DFT results

cubic K1 O6 Os1 Sr1 Ti1 in F-43m was studied in r2SCAN+U, where its largest atomic moment equals 1.11 μB, its magnetisation equals 0.00 T, its size of the spin polarisation at Fermi level equals 0.0 % and its lead of parallel spins over the best other order equals -184 meV per magnetic atom.

Within r2SCAN, hexagonal Ce1 Pt1 Sn1 in P-62m (remark: the magnetic order is undecided) is found to have a largest atomic moment of 0.99 μB, a magnetisation of 0.18 T, a size of the spin polarisation at Fermi level of 33 % and a lead of parallel spins over the best other order of 1 meV per magnetic atom. When Ce1 Pt1 Sn1 (Pnma) is measured, the ordered moment is 0.84 μB (single crystal, for Ce, 2 K, neutron diffraction).

Within r2SCAN, monoclinic Cu1 Fe1 Li1 S2 in P2_1/m is found to have a largest atomic moment of 3.05 μB, a magnetisation of 0.00 T and a lead of parallel spins over the best other order of -26 meV per magnetic atom.

Within r2SCAN, cubic Li1 Pt1 Zn1 Zr1 in F-43m is found to have a largest atomic moment of 0.29 μB, a magnetisation of 0.17 T, a size of the spin polarisation at Fermi level of 53 % and a lead of parallel spins over the best other order of 29.2 meV per magnetic atom.